{"formula": "K4Se3S", "sg": "P3m1", "xc": "r²SCAN", "cell volume per atom [Å³/atom]": 33.1}
{"formula": "Sn2Cu2Zr", "sg": "I4/mmm", "xc": "DFT-LDA", "remark": "without LO-TO splitting", "highest phonon wavenumber at q = 0 (without LO–TO splitting) [cm-1]": 228}
{"formula": "ordered Mg0.5Zn0.5S0.75Te0.25", "sg": "P3m1", "xc": "r²SCANh", "calculated band gap [eV]": 1.22}
{"formula": "AuBa2P", "sg": "R-3m", "xc": "vdW-DF3-opt1", "calculated band gap [eV]": 0.64}
{"formula": "Sc2Ti2O7", "sg": "C2/m", "xc": "r²SCAN", "low-frequency dielectric constant": 15.1}
{"formula": "BeSrSbH", "sg": "P3m1", "xc": "GGA-PBEsol", "calculated minimum direct band gap [eV]": 2.053}
{"formula": "ordered W0.125Mo0.875", "sg": "I4/mmm", "xc": "HSE", "remark": "doubtful: the k-mesh, or the interpolation on it, may be too coarse", "electronic DOS in a window of about ±0.2 eV centered on the Fermi energy [states/eV per atom]": 0.386}
{"formula": "VW2Nb2C5", "sg": "P3m1", "xc": "HSE", "remark": "doubtful: it includes the strain energy of another functional's geometry", "formation enthalpy [eV per atom]": -0.17}
{"formula": "ZnVCaF6", "sg": "P312", "xc": "r²SCAN", "formation enthalpy [eV per atom]": -3.27}
{"formula": "In2SSe2", "sg": "Cm", "xc": "optB88-vdW", "remark": "doubtful: it includes the strain energy of another functional's geometry", "formation enthalpy [eV per atom]": -0.54}
{"formula": "GaTi2N", "sg": "R3m", "xc": "GGA-PBEsol", "softest optical mode frequency at q = 0 (negative if unstable) [cm-1]": 121.7, "phonon-limited basal-plane resistivity at room temperature [μΩ cm]": 18.08, "c-axis electron-phonon resistivity at room temperature [μΩ cm]": 41.07, "electron-phonon interaction constant lambda": 0.277, "electron mean free path λ (300 K) [nm]": 6.931}
{"formula": "Ti2As3S", "sg": "P4mm", "xc": "HSE", "remark": "doubtful", "electronic DOS in a window of about ±0.2 eV centered on the Fermi energy [states/eV per atom]": 0.220}
{"formula": "IrAl5", "sg": "Pmmm", "xc": "r²SCAN", "cell volume per atom [Å³/atom]": 14.9}
{"formula": "InCaSr2N3", "sg": "P4/mmm", "xc": "BEEF-vdW", "cell volume per atom [Å³/atom]": 19.9}
{"formula": "Al3CoY2", "sg": "Cm", "xc": "r²SCAN", "electronic DOS in a window of about ±0.2 eV centered on the Fermi energy [states/eV per atom]": 0.745, "direction-averaged Drude plasma frequency [eV]": 3.261, "mean ρ0 × λ over crystal directions [10⁻¹⁶ Ω m²]": 16.11}
{"formula": "AuTaHf", "sg": "P4/nmm", "xc": "MACE-MPA-0 (machine-learned potential)", "softest optical mode frequency at q = 0 (negative if unstable) [cm-1]": 67.22}
{"formula": "TiLi2Se3", "sg": "Imm2", "xc": "HSE", "calculated minimum direct band gap [eV]": 2.714}
{"formula": "ilmenite-type MgGeO3", "sg": "R-3", "case": "-3% [0001] uniaxial strain", "measured": "unstrained MgGeO3 (Pbca): static permittivity = 6.8 (polycrystal, microwave dielectric measurement)", "xc": "r²SCAN+D3(BJ)", "low-frequency dielectric constant": 9.7}
{"formula": "AlFe8", "sg": "I4/mmm", "xc": "r²SCAN", "softest optical mode frequency at q = 0 (negative if unstable) [cm-1]": 109.9}
{"formula": "ZnGeO3", "sg": "Amm2", "case": "[010] axis strained by +2.4%, remaining dimensions unchanged", "xc": "HSE", "calculated minimum direct band gap [eV]": 3.301}
{"formula": "WGeSi", "sg": "P-62m", "xc": "HSE", "formation enthalpy [eV per atom]": 0.41}
{"formula": "PtHf3S3Se5", "sg": "P3m1", "xc": "r²SCAN+rVV10", "lattice parameter along the a axis [Å]": 3.687, "lattice constant c [Å]": 23.63, "density ρ [g/cc]": 7.291, "average nearest-neighbor distance [Å]": 2.569, "shortest Se–neighbor distance in the first coordination shell [Å]": 2.494, "d_max from Se to its first coordination shell [Å]": 2.670}
{"formula": "Ni2PtRu3W2", "sg": "Fmmm", "xc": "GGA-PBEsol", "cell volume per atom [Å³/atom]": 13.4}
{"formula": "ordered Mg0.4Cd0.4Zn0.2Se", "sg": "I-4m2", "xc": "GGA-PBEsol", "remark": "doubtful", "low-frequency dielectric constant": 9.3}